Computed values

## vacancy-ordered double perovskite Cs2SnCl6 in Fm-3m, (111) surface, 17.9 Å film
HSE06@PBE results
theoretical direct gap E_g,dir: 4.138 eV
experiment: bulk Cs2SnCl6 (Fm-3m): optical gap = 4.89 eV (powder, diffuse reflectance)

## TiPdGe in P-62m
PBEsol results
average DOS within approximately ±0.4 eV of the Fermi level: 0.642 states/eV per atom

## La2O2Se (lanthanum oxyselenide) in P-3m1
PBE results
remark: doubtful: it includes the strain energy of another functional's geometry
E_f: -3.04 eV/atom

## Sr2NCl (strontium nitride chloride) in R-3m
PBE results
lattice constant a: 3.913 Å
unit cell dimension c: 21.33 Å
experiment: a = 3.889, c = 20.898 Å (diffraction)